First-principles data

melilite-type Ca2CoSi2O7; HSE06 hybrid DFT; calculated maximum bandgap in the neighbourhood of the Fermi energy: 4.363 eV; calculated energy gap between occupied and unoccupied states: 4.363 eV; maximum spin magnetic moment on a single atom: 2.603 μ_B [expt.: ordered moment 3.1 μB (melilite (averaged tetragonal structure), single crystal, for Co, 2 K, single-crystal neutron diffraction)]
CaSnP2O8 (space group C2/m); HSE06 hybrid DFT; calculated energy gap: 5.5 eV
Ga3AlAs2Sb2 (space group Cm), (010) surface, 10.5 Å film; sX-LDA; conduction band minimum below the vacuum level: 4.4 eV
inverse perovskite Sc3InN; HISS; density of states within about 0.4 eV of the Fermi energy: 0.397 states/eV per atom
Cd2Hg4ZnTe7 (space group Cm), Sb-for-Te substitution (SbTe) (site 4 of 7), 1-in-21 replacement; DFT (PBEsol); substitution energy E_sub: 1.4 eV
(10-10) Pb2SnS2Te surface (space group P-3m1), 3.7 Å thin film; DFT (PBEsol) (remark: doubtful: the cell's symmetry or starting geometry may have kept it from a lower structure); VBM depth below vacuum: 3.9 eV
orthorhombic PdS2 (space group Pbca), sheet, 2 layers; DFT-LDA; conduction band minimum below the vacuum level: 4.9 eV
(10-10) Ca6Pd2Ge surface (space group P-62m), 13.4 Å thin film; DFT (PBEsol); calculated energy gap: 0.0 eV